{"compound": "lead hafnium titanium oxide (Pb3HfTi2O9)", "space_group": "P4mm, tetragonal", "method": "GGA-PBEsol", "remark": "doubtful", "lattice constant c [Å]": 12.45, "mean distance from the Hf site to its 5 nearest neighbours [Å]": 2.022}
{"compound": "Ga4PN3", "space_group": "P-43m", "system": "on the lattice of Ga4AsN3", "method": "GGA-PBEsol", "shear modulus (Hill average) [GPa]": 79.37, "Young's modulus (Hill average) [GPa]": 196.4, "elastic constant C11 [GPa]": 195.5, "elastic constant C12 [GPa]": 89.35, "elastic constant C44 [GPa]": 103.9}
{"compound": "ordered Hf0.5Zr0.25Ti0.25O2", "space_group": "Cmmm, orthorhombic", "method": "HSEsol", "calculated band gap [eV]": 4.22}
{"compound": "copper zinc tin oxide (Cu2ZnSnO4)", "space_group": "P-3m1, trigonal", "system": "at a pressure of 2 GPa", "method": "LDA", "volume [Å³/atom]": 12.4}
{"compound": "SrHfP2", "space_group": "R-3m", "system": "at 2 GPa", "method": "GGA-PBEsol", "volume [Å³/atom]": 21.4}
{"compound": "ordered Sn0.125Si0.875", "space_group": "P-43m, cubic", "method": "GGA-PBEsol", "volume [Å³/atom]": 21.6}
{"compound": "PbSnSi2Ge4", "space_group": "I-4, tetragonal", "system": "-2% equibiaxial strain in (001)", "method": "GFN1-xTB (tight binding)", "volume [Å³/atom]": 25.6}
{"compound": "lanthanum iron oxide (LaFeO3)", "space_group": "R-3c, rhombohedral", "system": "R-3c before relaxation", "method": "GGA-PBE", "density of states within about 0.2 eV of the Fermi level [states/eV per atom]": 0.473, "spin polarisation near the Fermi level [%]": -60.66, "largest spin moment on one atom [μB]": 2.953, "observed": "LaFeO3 (Pnma): ordered moment 4.65 μB (for Fe, 43 K, neutron powder diffraction)"}
{"compound": "γ-CuBr", "system": "-1% equibiaxial strain in (111)", "method": "GGA-PBEsol", "remark": "without LO-TO splitting", "highest zone-center phonon frequency [cm-1]": 155, "observed": "unstrained CuBr (F-43m): highest zone-centre phonon 135 cm⁻¹ (77 K, inelastic neutron scattering)"}
{"compound": "mercury manganese sulfide (HgMnS2)", "space_group": "Cm, monoclinic", "method": "GGA-PBE", "net magnetic moment [μB/atom]": 0.00}
{"compound": "V2Bi2Ga2O9", "space_group": "Pbam", "method": "PBE+U", "calculated gap between filled and empty bands at the mesh's k-points, which can be wider than the band gap (0 if under 0.1 eV) [eV]": 1.65}
{"compound": "Li8HfO6", "space_group": "R-3", "system": "+1% uniaxial strain along [0001]", "method": "MACE-MPA-0 (machine-learned potential)", "energy relative to the unstrained cell [meV/atom]": 0.453, "uniaxial stress, positive in tension [GPa]": 1.590}
{"compound": "TiSe2", "space_group": "P63/mmc", "system": "at 2 GPa", "method": "PBE+D3(BJ)", "density [g/cm³]": 5.615, "mean distance to the nearest neighbour [Å]": 2.547, "shortest distance from Ti to another atom [Å]": 2.547, "observed": "TiSe2 (hexagonal, P-3m1) at ambient pressure: density 5.26 g/cm³"}
{"compound": "Sn2GeSTe2", "space_group": "P3m1, trigonal", "method": "GGA-PBEsol", "lattice constant a [Å]": 4.221, "lattice constant c [Å]": 10.46, "density [g/cm³]": 6.149, "mean distance to the nearest neighbour [Å]": 2.893}
{"compound": "ordered Ba0.5Sr0.5ZrO3", "space_group": "Pmm2, orthorhombic", "system": "-3% strain along the [100] axis, no transverse cell relaxation", "method": "PW91", "calculated smallest direct gap [eV]": 3.643}
{"compound": "scandium niobium oxide (ScNbO4)", "space_group": "P-4m2, tetragonal", "method": "PET-OMAD-S (machine-learned potential)", "lowest optical phonon at the zone centre (negative if imaginary) [cm⁻¹]": -130.7}